Calculated properties

We ran the RPA on formation and cohesion (on r2SCAN's orbitals) on B33 ZrNi (Cmcm) (remark: from hcp Zr) and found that its formation energy by the RPA is -0.44 eV per atom. When it is measured, the formation enthalpy is -101 kJ/mol (give or take 0.016, by direct synthesis calorimetry).